DFT results

| Formula | Symmetry | System | Method | Remark | E$_{form}$ [eV atom⁻¹] | lab value |
|---|---|---|---|---|---|---|
| Mn$_{2}$Hf$_{2}$ZrS$_{8}$ | C2 | - | hybrid DFT (HSE06) | - | -1.53 | - |
| Si$_{7}$C$_{5}$Ge$_{2}$ | I$\bar{4}$m2 | - | r2SCAN+rVV10 | doubtful: it includes the strain energy of another functional's geometry | 0.07 | - |
| ThTi$_{2}$O$_{6}$ | C2/m | - | r2SCAN+D3(BJ)-ATM | doubtful: it includes the strain energy of another functional's geometry | -3.64 | formation enthalpy -3097 kJ/mol (298 K, oxide melt drop solution calorimetry) |
| Cd$_{3}$Hg$_{2}$SeTe$_{4}$ | R3m | - | PBEsol+D3(BJ) | doubtful: it includes the strain energy of another functional's geometry | -0.16 | - |
| rhombohedral lithium hexachloroiridate(IV) | R-3 | - | hybrid DFT (HSE06) | doubtful: it includes the strain energy of another functional's geometry | -1.17 | - |
| Zr3TiFe2As3 | Amm2 | - | DFT (r2SCAN) | - | -0.86 | - |
| orthorhombic Cu$_{2}$ZnSiS$_{4}$ | - | - | DFT (r2SCAN) | - | -0.69 | - |
| Pt$_{8}$Ge | I4/mmm | - | DFT (r2SCAN) | - | -0.09 | - |
| K$_{2}$PdS$_{2}$ | Pbam | - | PET-OMAD-S (machine-learned potential) | - | -0.92 | - |
| Ta4TiVO12 | Cm | - | DFT (r2SCAN) | - | -3.02 | - |
| Y$_{3}$PtPd$_{2}$Sn$_{3}$ | P$\bar{6}$2m | - | DFT (PBEsol) | - | -1.04 | - |
| AlGa$_{5}$Te$_{6}$ | Cm | - | rVV10 | doubtful: it relaxed to a cell whose proportions differ from the given one's by over 8% | -0.34 | - |
| TaNb3Cr3 | P6mm | - | hybrid DFT (HSE06) | - | 0.48 | - |
| TiP$_{2}$O$_{6}$F$_{2}$ | P$\bar{3}$m1 | - | DFT-LDA | doubtful: it includes the strain energy of another functional's geometry | -2.83 | - |
| Ta$_{2}$WS$_{5}$Se | Cm | freestanding sheet, 1 layer | rVV10 | - | -0.89 | - |
| AlGa3Se4TeS | Pm | - | DFT (r2SCAN) | - | -0.73 | - |